{"formula": "Ta₂AlSi₂", "sg": "P4/mbm", "xc": "r²SCAN", "volume [Å³ per atom]": 15}
{"formula": "La₄Pd₂HfTe₈", "sg": "I4̄", "xc": "r2SCAN+rVV10", "volume [Å³ per atom]": 30}
{"formula": "CsRbAg₂PdTe₃", "sg": "P2₁/m", "xc": "r2SCAN+rVV10", "volume [Å³ per atom]": 31}
{"formula": "InGaTiO₅", "sg": "P2₁/c", "xc": "r2SCAN+rVV10", "volume [Å³ per atom]": 11}
{"formula": "Sc6Ru6Ga17", "sg": "Fm-3m", "xc": "r²SCAN", "volume [Å³ per atom]": 16}
{"formula": "ErTi₃₁C₃₁H", "sg": "C2/m", "xc": "r²SCAN", "volume [Å³ per atom]": 10}
{"formula": "Al7IrW12O48", "sg": "P1", "xc": "r²SCAN", "volume [Å³ per atom]": 16}
{"formula": "diarsenic trioxide (As₂O₃)", "sg": "P1", "experimental value": "As2O3 (P21/c): volume 15.41 Å³/atom (diffraction)", "xc": "r²SCAN", "volume [Å³ per atom]": 17}